{"formula": "Ti2VSi2Ge", "sg": "Cmmm", "xc": "PBEsol", "V/N [Å^3/atom]": 14.0}
{"formula": "SiH3I", "sg": "Pmn2_1", "measured": "SiH3I (P21/c): volume = 19.59 Å³/atom (diffraction)", "xc": "rVV10", "V/N [Å^3/atom]": 19.2}